crystal; space group; case; method; remark; top zone-centre optical mode [cm⁻¹]; measured
Sc₄Au₃In; R3̄m; (101̄0) plane strained biaxially by -2%; r2SCAN; without LO-TO splitting; 226; -
α-cobalt metal; P6₃/mmc; under +4.5% shear between [11̄00] and [0001]; PET-OMat-S (machine-learned potential); without LO-TO splitting; 271; -
Y6In2GaP3; C2/m; +1% biaxial strain in the (010) plane, other dimensions held; PBEsol; without LO-TO splitting; 308; -
Cd2Mg4S5Se; R3m; -; HSE06; without LO-TO splitting; 397; -
Pt₃TeSSe₄; P3m1; (0001) plane strained biaxially by -1%; r2SCAN+D3(BJ); without LO-TO splitting; 301; -
CaPtBr₆; R3̄; -; HSE06; without LO-TO splitting; 228; -
BaAgZn₂Ga; Imm2; P = 1 GPa; r2SCAN; without LO-TO splitting; 176; -
Ta₂WTi₂C₅; P3m1; -; PET-OMat-S (machine-learned potential); without LO-TO splitting; 695; -
Y₃Au₂Ga; P4/mmm; -; PBEsol; without LO-TO splitting; 168; -
ZnSc₂In; Pmmm; -; PBEsol; without LO-TO splitting; 226; -
TiNbAl; P6₃/mmc; under +2.4% shear between [112̄0] and [11̄00]; r2SCAN; without LO-TO splitting; 363; -
TiZrBi; I4/mmm; -; PBEsol; without LO-TO splitting; 239; -
LiRhSe₂; P3̄m1; -; PBEsol; without LO-TO splitting; 310; -
In2AlP2As; I-4m2; +1.6% biaxial strain in the (001) plane; PET-OMAD-S+D3(BJ) (machine-learned potential); without LO-TO splitting; 404; -
Cs₂RbPF₆; Fm3̄m; using the Cs₂RbAsF₆ cell parameters; LDA; without LO-TO splitting; 497; -
MnNi₃S₄; P4̄3m; (110) plane strained biaxially by -2.25%; PBEsol; without LO-TO splitting; 449; -
Mo₂IrNiCu₂Al₂; P4̄m2; -; PBEsol; without LO-TO splitting; 336; -
YNiAs; P6₃mc; using the YPdAs cell parameters; PBEsol; without LO-TO splitting; 193; -
HfFe₅; F4̄3m; uniaxially strained by +1.2% along [110]; r2SCAN; without LO-TO splitting; 405; -
W₂MoSi₂C₅; P3m1; -; SevenNet-l3i5 (machine-learned potential); without LO-TO splitting; 901; -
In3Pb; Pm-3m; -; BEEF-vdW; without LO-TO splitting; 88; -
Ca4OS3; Pmn21; +2.4% shear strain between [100] and [010]; PBEsol; without LO-TO splitting; 374; -
Te (tellurium); P3₁21; -; PET-OMat-S (machine-learned potential); without LO-TO splitting; 134; highest zone-centre phonon 142 cm⁻¹ (Raman)
MgRh₅; R32; P = 6 GPa; PBEsol; without LO-TO splitting; 350; -
BiTeF; P6₃mc; (0001) plane strained biaxially by -2%; PET-MAD-S 1.6 (machine-learned potential); without LO-TO splitting; 221; -
As₄Se₃ (tetraarsenic triselenide); R3̄m; P = 6 GPa; LDA; without LO-TO splitting; 267; -
Mo₂Pt₃Ag₃; Amm2; -; MACE-MPA-0 (machine-learned potential); without LO-TO splitting; 196; -
Be₃HgZn₂Te₆; P3m1; -; PET-OMat-S+D3(BJ) (machine-learned potential); without LO-TO splitting; 490; -
Li₄OCl₂; I4/mmm; -; LDA; without LO-TO splitting; 648; -
hexagonal La2O3; P-3m1; +3.6% shear strain between [0001] and [11-20]; r2SCAN; without LO-TO splitting; 445; unstrained La2O3 (P-3m1): highest zone-centre phonon 408 cm⁻¹ (single crystal, Raman spectroscopy)
PbTi₂SnO₆; Amm2; (001) plane strained biaxially by +3.6%; r2SCAN; without LO-TO splitting; 839; -
Sc2SnSe; R-3m; on the lattice of Sc2GeSe; HSE12; without LO-TO splitting; 280; -